Calculated properties

compound  symmetry  system  theory  volume [Å³ per atom]  measured
3R-molybdenum disulfide  No. 160  uniaxial strain ε = -2% along [1-100]  LDA+SOC  16.7  unstrained MoS2 (R3m): volume 17.61 Å³/atom (diffraction)
BaZnO<sub>2</sub> (barium zincate)  No. 63  under an applied pressure of 8 GPa  rigid-ion Morse (force field)  14.3  BaZnO2 (P3121) at ambient pressure: volume 17.00 Å³/atom (diffraction)
In<sub>2</sub>Ga<sub>2</sub>As<sub>3</sub>Sb  No. 156  under an applied pressure of 2 GPa  GAM  28.4  -
Sr<sub>2</sub>CaSb<sub>2</sub>  No. 36  -  PET-OMat-S (machine-learned potential)  38.1  -
InGaSe<sub>3</sub>  No. 194  -  r2SCAN+D3(BJ)  24.5  -
WGa  Cmcm  -  mBEEF  14.9  -
Nb<sub>4</sub>AsP<sub>3</sub>  No. 25  (001)-plane biaxial strain: -3%  PBEsol  15.5  -
Na<sub>2</sub>HgSiS<sub>3</sub>Se  No. 8  -  PBEsol+D3  22.2  -
K<sub>3</sub>AlP<sub>2</sub>  No. 72  -  PET-MAD-S 1.6 (machine-learned potential)  28.9  K3AlP2 (P-1): volume 29.67 Å³/atom (diffraction)
Al5P3Sb2  R3m  -4.5% biaxial strain in the (10-10) plane  HISS+SOC  22.1  -
Rb<sub>2</sub>KInI<sub>2</sub>Br<sub>2</sub>  No. 10  -  LAK  43.8  -
Rb2CaSnO4  P2/m  -  MACE-MPA-0+D3(BJ) (machine-learned potential)  16.1  -
TaSnSSe<sub>3</sub>  No. 156  -  r2SCAN+D3(BJ)  23.4  -
Cs2ScInTe4  C2  -  PBEsol  41.9  -
PdCdAu<sub>2</sub>  No. 22  -  PET-MAD-S 1.6 (machine-learned potential)  17.4  -
Ga<sub>4</sub>Al<sub>2</sub>N<sub>5</sub>Sb  No. 156  -  PET-OMat-S (machine-learned potential)  14.2  -
SrNiCuGa  No. 160  -  MACE-MPA-0 (machine-learned potential)  21.0  -
SnGe  No. 24  -  PBEsol  28.6  -
CaZnGa<sub>3</sub>  No. 119  -  r2SCAN  19.1  -
InGa<sub>3</sub>PAs<sub>3</sub>  No. 38  -  SevenNet-0 (machine-learned potential)  24.3  -
zinc blende magnesium selenide  -  (111)-plane biaxial strain: -1.2%  r2SCAN  25.8  -
VPd<sub>2</sub>Cu  No. 123  -  PBEsol  13.3  -
YScO<sub>2</sub>  No. 166  under an applied pressure of 12 GPa  HSE06  15.3  -
α-germanium telluride  -  -  r2SCAN  27.9  GeTe (Fm-3m): volume 27.16 Å³/atom (diffraction)
ZnGa<sub>2</sub>SeS<sub>3</sub>  No. 8  -  LDA  20.4  -
V<sub>4</sub>WCr  No. 123  -  PBEsol  13.1  -
WCu<sub>4</sub>  No. 139  -  r2SCAN+SOC  12.4  -
CuSnSb<sub>2</sub>  No. 65  -  PBEsol  23.6  -
InGaS<sub>3</sub>  No. 36  (010)-plane biaxial strain: +0.75%  PET-OMat-S+D3(BJ) (machine-learned potential)  22.4  -
InAl3P3As  Pmm2  +1.5% biaxial strain in the (001) plane  TM  22.3  -
SrNiLiGa  No. 160  -  r2SCAN  20.8  -
MgPd5  Cmmm  at 3 GPa  LDA  14.1  -